compound, symmetry, system, experiment, theory, remark, result
TiPt2Al, P4/mmm, -, -, MACE-MPA-0 (machine-learned potential), without LO-TO splitting, highest phonon wavenumber at q = 0 (without LO–TO splitting) 294 1/cm
Au2Ti, "I4/mmm, #139", -, volume = 16.74 Å³/atom (diffraction), r2SCAN, -, V/N 17.0 Å^3/atom
Cd5BeS3Te3, Cm, -, -, MACE-MPA-0 (machine-learned potential), -, V/N 28.5 Å^3/atom
As2CsO7V, "C2, #5", -, -, PBEsol, -, mean bond length between the O site and its 2 nearest neighbours 1.857 Å
As2Ga3InN2, "Cmm2, #35", -, -, PET-OMAD-S (machine-learned potential), -, ΔEf -0.09 eV atom⁻¹
ZrNb3O6, R-3, -, -, HSE06, -, calculated Eg 1.98 eV
bcc iron, -, -2.4% uniaxial strain parallel to [111], unstrained Fe (Im-3m): volume = 11.73 Å³/atom (diffraction), PBEsol, -, V/N 10.7 Å^3/atom
B2 MnPd, "Pm-3m, #221", "-3% (111) biaxial strain, out-of-plane dimension fixed", -, SevenNet-l3i5 (machine-learned potential), not the ground state, strain energy Es 29.12 meV/atom; ⟨σ∥⟩ (tension positive) -11.06 GPa
Pt2Ir3Al5, P4/mmm, on the lattice of Pt2Ni3Al5, -, r2SCAN, -, calculated Eg 0.00 eV
Pt2S3Se3Ti, "P3m1, #156", -, -, rev-vdW-DF2, -, ΔEf -0.69 eV atom⁻¹
SrCu3InSe4, Ama2, -, -, SevenNet-l3i5 (machine-learned potential), without LO-TO splitting, highest phonon wavenumber at q = 0 (without LO–TO splitting) 217 1/cm
Ag12SnZn3, "P4/mmm, #123", -, -, OFR2, -, calculated Eg 0.00 eV
As2Mg4PRb, "P4/mmm, #123", -, -, PBEsol, doubtful, ε(0) 14.8
arsenic trioxide, "R3m, #160", -, -, HSE06+D3, -, conduction-band effective mass 0.40 m0
krypton, "P63/mmc, #194", at 4 GPa, -, LDA (VWN), -, reciprocal of the direction-averaged inverse hole effective mass 1.249 m0
FeHfIr2, "P4/mmm, #123", -, -, LDA, -, ΔEf -0.59 eV atom⁻¹
tin niobate, "C2/c, #15", "-3.6% [100] uniaxial strain, lateral dimensions fixed", -, PBEsol, -, reciprocal of the direction-averaged inverse hole effective mass 0.712 m0; strain energy Es 10.96 meV/atom; uniaxial tensile stress (negative in compression) -7.209 GPa
ClMgO6Tl, "P312, #149", -, -, PBEsol, -, lowest Γ-point phonon frequency excluding acoustic modes (imaginary reported as negative) 48.89 1/cm
AlLuMn, "Imma, #74", -, -, MACE-MPA-0 (machine-learned potential), -, V/N 18.2 Å^3/atom
Mg2SnS2Te, I4/mmm, -, -, PET-MAD-S 1.6 (machine-learned potential), without LO-TO splitting, highest phonon wavenumber at q = 0 (without LO–TO splitting) 334 1/cm
C18H8N4O2, "C2/m, #12", -, -, rVV10, doubtful, conduction-band effective mass 1.32 m0
CoNi6Pd, "P4/mmm, #123", -, -, MACE-MPA-0 (machine-learned potential), -, isotropic shear modulus μ (Hill approximation) 91.34 GPa; VRH Young's modulus 238.6 GPa; elastic tensor component C11 343.4 GPa; elastic tensor component C12 102.0 GPa; elastic tensor component C13 170.3 GPa; elastic tensor component C33 276.5 GPa
Ru8Si, "I4/mmm, #139", -, -, r2SCAN, -, bulk elastic modulus 303 GPa
Sr3CuMoO6, C2/c, -, -, PBEsol, -, mean bond length between the Mo site and its 6 nearest neighbours 1.983 Å
Ni3Sb4, C2/m, at 5 GPa, -, PET-OMat-S (machine-learned potential), -, V/N 18.0 Å^3/atom
rock salt tin arsenide, "Fm-3m, #225", -, -, r2SCAN, without LO-TO splitting, highest phonon wavenumber at q = 0 (without LO–TO splitting) 80 1/cm
C8H9NOS, "P-1, #2", at 4.5 GPa, -, LDA, -, reciprocal of the direction-averaged inverse hole effective mass 1.983 m0
CrFeO6Sr4, "C2/m, #12", -, -, r2SCAN, -, shortest Sr–X distance (X in the first shell) 2.509 Å; distance from Sr to its farthest first-shell neighbor 2.639 Å
Ge2Hf2NiPt, "R3m, #160", -, -, MACE-MPA-0 (machine-learned potential), -, lowest Γ-point phonon frequency excluding acoustic modes (imaginary reported as negative) 78.49 1/cm
Ni7Rh, "Fm-3m, #225", -, -, GAM, -, mean density of states in a window of roughly ±0.2 eV centred on EF 1.720 states/eV per atom; spin polarization around the Fermi energy -82.05 %; largest local magnetic moment (spin contribution) 0.868 Bohr magnetons
InGa3N4, R3m, -, "In0.25Ga0.75N (alloy, wurtzite, P63mc): band gap = 2.71 eV (film, spectroscopic ellipsometry)", HSE06, -, calculated Eg 1.75 eV
MnNiGe, P63/mmc, spins up-up-down-down, -, WC, -, magnetization M 0.00 μB per atom